Calculations on rhombohedral CuCo₂Hf₄ (space group R3̄m) (under uniaxial strain of +2.4% in the [0001] direction) with r2SCAN meta-GGA yield an atomic volume of 17 Å3/atom.
Calculations on orthorhombic Al₆Co₅Pt (space group Cmmm) (8 GPa) with EAM (force field) yield an atomic volume of 13 Å3/atom.
Calculations on Ta2W3Ni (space group C2) (at 8 GPa) with r2SCAN meta-GGA yield an atomic volume of 16 Å3/atom.
With r2SCAN meta-GGA, we obtain for monoclinic Ni₃PdTi₂HfSb₄ (space group Pm) an atomic volume of 19 Å3/atom.
Calculations on tetragonal PtZr₈ (space group I4/mmm) with r2SCAN meta-GGA yield an atomic volume of 22 Å3/atom.
With MS2, we obtain for cubic Ba₃GeO₅ (space group P4̄3m) an atomic volume of 19 Å3/atom.
Calculations on Mn5FePt2Ni8 (space group P-1) (-2% biaxial strain in the (001) plane) with DFT (PBEsol) yield an atomic volume of 11 Å3/atom.
Calculations on tetragonal CrTi₂N₃ (space group I4/mmm) (-2.25% (001) biaxial strain) with OFR2 yield an atomic volume of 9 Å3/atom.
Calculations on BaLa2Ir (space group R-3m) (-0.5% biaxial strain in the (0001) plane) with r2SCAN meta-GGA yield an atomic volume of 41 Å3/atom.
Calculations on tetragonal Ag₃RuMg₄ (space group P4/mmm) with DFT (PBEsol) yield an atomic volume of 17 Å3/atom.
With PET-MAD-S 1.6 (machine-learned potential), we obtain for PbHgSe2 (space group I-42d) an atomic volume of 35 Å3/atom.
With DFT-LDA, we obtain for trigonal platinum ditelluride (PtTe₂) (space group P3̄m1) (+1% (0001) biaxial strain) an atomic volume of 24 Å3/atom. Measurements on unstrained PtTe2 (P-3m1) find a volume of 24.43 Å³/atom (diffraction).
Calculations on tetragonal PtFe₅Mn₂ (space group P4mm) with PET-OMat-S (machine-learned potential) yield an atomic volume of 12 Å3/atom.
Calculations on tetragonal Na₄SO₅ (space group I4) with HSE06 hybrid DFT yield an atomic volume of 12 Å3/atom.
Calculations on B5PBi2Sb2 (space group I-4m2) with SCAN+rVV10 yield an atomic volume of 17 Å3/atom.
With HSE06+D3, we obtain for triclinic C₁₂H₁₂As₂S₂ (space group P1̄) (3 GPa) an atomic volume of 10 Å3/atom.
With DFT (PBEsol), we obtain for tetragonal AlFe₃Ti₂ (space group P4/mmm) (under uniaxial strain of +1% in the [001] direction) an atomic volume of 12 Å3/atom.
With DFT (PBEsol), we obtain for hexagonal ScVO₃ (space group P6₃/mmc) an atomic volume of 11 Å3/atom.
With WC, we obtain for Mg2CdSnSe4 (space group Pmm2) an atomic volume of 23 Å3/atom.
Calculations on BaAu2Pb2 (space group P21/m) with r2SCAN meta-GGA yield an atomic volume of 29 Å3/atom.
Calculations on bixbyite gallium(III) oxide with r2SCAN meta-GGA yield an atomic volume of 10 Å3/atom. Experimentally, Ga2O3 (C2/m) has a volume of 10.44 Å³/atom (273 K, diffraction).
Calculations on monoclinic SnBa₂Te₃ (space group C2/c) (1.5 GPa) with HSE06 hybrid DFT yield an atomic volume of 39 Å3/atom.
Calculations on triclinic C₆H₁₂Se₂ (space group P1̄) with r²SCAN+D3(BJ) yield an atomic volume of 10 Å3/atom.
Calculations on trigonal Zr₃HfSb₂P₂ (space group P3m1) (-1.5% (101̄0) biaxial strain) with DFT (PBEsol) yield an atomic volume of 20 Å3/atom.
With DFT (PBEsol), we obtain for antiperovskite InSc₃N (space group Pm3̄m) (4.5 GPa) an atomic volume of 17 Å3/atom. Measurements on InSc3N (Pm-3m) at ambient pressure find a volume of 17.60 Å³/atom (diffraction).
Calculations on tetragonal Sn₂CdPbSe₄ (space group I4/mmm) with AM05 yield an atomic volume of 27 Å3/atom.
With r2SCAN meta-GGA, we obtain for orthorhombic AgCuCo₆ (space group Pmm2) (10 GPa) an atomic volume of 11 Å3/atom.
Calculations on rhombohedral ordered Sn₀.₃₇₅Ge₀.₃₇₅Si₀.₂₅ (space group R3m) with DFT (PBEsol) yield an atomic volume of 26 Å3/atom.
With DFT-LDA, we obtain for KAgCl3 (space group R-3c) (-0.8% biaxial strain in the (0001) plane) an atomic volume of 23 Å3/atom.
With r2SCAN meta-GGA, we obtain for triclinic Ni₂Cu₄Pd (space group P1̄) an atomic volume of 12 Å3/atom.
With DFT (PBEsol), we obtain for Y2TiIr3 (space group P4/mmm) an atomic volume of 18 Å3/atom.
Calculations on tetragonal Sn₄CuPt₃Ba₂ (space group P4̄m2) with HSE06 hybrid DFT yield an atomic volume of 24 Å3/atom.